[r2SCAN] La17Sc15O48 (space group P-1): enthalpy of formation = -3.81 eV atom⁻¹
[r2SCAN] orthorhombic TeO3 (space group #62): net magnetic moment μ = 0.00 μB/atom
[r2SCAN] BaCo2Ge2O7 (space group C2/c): mass density = 5.06 g/cc, decomposition energy (negative if stable) = 33 meV/atom, cohesive energy = 5.14 eV atom⁻¹
[r2SCAN] orthorhombic intermetallic Sc2Sn7 (space group #71): calculated E_gap = 0.00 eV
[r²SCAN+rVV10] LiSrAs (space group Pnma): mass density = 4.10 g/cc, decomposition energy (negative if stable) = -75 meV/atom, cohesive energy = 3.43 eV atom⁻¹
[r2SCAN] orthorhombic HfSnO4 (hafnium tin oxide) (space group #18): calculated E_gap = 3.80 eV
[r2SCAN] Mn3GeS4 (space group Pm-3m): max. atomic moment = 4.32 μ_B, magnetization = 0.00 T, ferromagnetic stabilization energy relative to the lowest competing magnetic order = -106 meV per magnetic atom
[r²SCAN+rVV10] rhombohedral Bi2Se3 (space group R-3m): net magnetic moment μ = 0.00 μB/atom
[r²SCAN+rVV10] 1T'-TaTe2 (space group C2/m): mean atomic volume = 26.7 Å³ per atom; vs measured: volume = 26.32 Å³/atom (diffraction)
[r2SCAN] hexagonal Hf2NS (space group #194): mean atomic volume = 14.4 Å³ per atom
[r²SCAN+U] tetragonal LiVPO4 (space group #91): enthalpy of formation = -2.50 eV atom⁻¹
[r2SCAN] cubic RaCeO3 (radium cerium oxide) (space group #221): net magnetic moment μ = 0.00 μB/atom
[r2SCAN] rhombohedral CsBa4Nb3O12 (cesium barium niobium oxide) (space group #166): enthalpy of formation = -3.04 eV atom⁻¹
[r²SCAN+rVV10] rhombohedral AgIrO2 (silver iridium oxide) (space group #166): net magnetic moment μ = 0.00 μB/atom
[G₀W₀@r²SCAN] Ba2ZrSi2O8 (space group P4bm): min. E_g^dir (G0W0, r2SCAN start) = 7.12 eV, G₀W₀/r²SCAN gap difference E_g(direct) − E_g(fundamental) = 0.03 eV
[r2SCAN] tetragonal RbMgHF2 (space group #123): high-frequency relative permittivity = 2.44